formula; space group; case; functional; remark; calculated bandgap energy [eV]; measured
cubic Gd3Ga5O12 (gadolinium gallium garnet); Ia-3d, #230; -; HSE06+D3; -; 5.32; band gap 5.7 eV (garnet, 298 K)
orthorhombic AgIO3 (silver iodate); Pca21, #29; on the r2SCAN+rVV10 structure; PBE0; -; 4.58; band gap 3.4 eV (approximate value)
cotunnite-type PbBr2; Pnma; -; HSE06, corrected for spin-orbit coupling; -; 2.93; band gap 4.1 eV (8 K, two-photon excitation spectroscopy)
monoclinic Na2CdSnS4; C2, #5; on the r2SCAN+rVV10 structure; DD-r2SCANH with spin-orbit coupling; -; 3.83; -
monoclinic Rb2Zn3(SeO3)4; P21/c, #14; -; HSEsol; -; 5.66; -
löllingite-type ruthenium diarsenide; -; -; r2SCANh; -; 1.00; band gap 0.69 eV (powder, temperature-dependent resistivity)
cubic Cd4As2Br3; Pa-3, #205; on the r2SCAN+rVV10 structure; mBJ; -; 2.04; -
monoclinic Ba2B6O9(OH)4; P21, #4; on the r2SCAN structure; QSGW; -; 10.28; -
tetragonal strontium molybdate; -; on the r2SCAN structure; G0W0 from r2SCAN; -; 6.23; -
alpha-tellurium dioxide; P41212, #92; on the r2SCAN structure; G0W0 from HSE06; -; 4.97; band gap 3.58 eV (powder, 295 K, diffuse reflectance)
Re4Si7; Cm; -; optB88-vdW; -; 0.00; ReSi1.75 (alloy): band gap 0.16 eV (single crystal, from high-temperature intrinsic region, resistivity vs temperature)
tetragonal InAlP2; I-42d, #122; on the r2SCAN structure; G0W0 from HSE06; -; 2.69; Al0.5In0.5P (alloy, F-43m): smallest direct gap 2.61 eV (film, 6e+17 carriers per cm³, p-type cladding layer in laser structure, photoreflectance)
monoclinic CsH2PO4 (cesium dihydrogen phosphate); P21/m, #11; -; r2SCANh; -; 6.88; -
tetragonal HoPO4 (holmium phosphate); I41/amd, #141; -; vdW-DF-cx; 4f levels left out; 6.12; -
cubic MgS (magnesium sulfide); F-43m, #216; on the r2SCAN structure; HSE06 hybrid DFT; -; 4.52; -
villiaumite (sodium fluoride); -; -; HSE06 hybrid DFT; -; 8.47; band gap 11.0 eV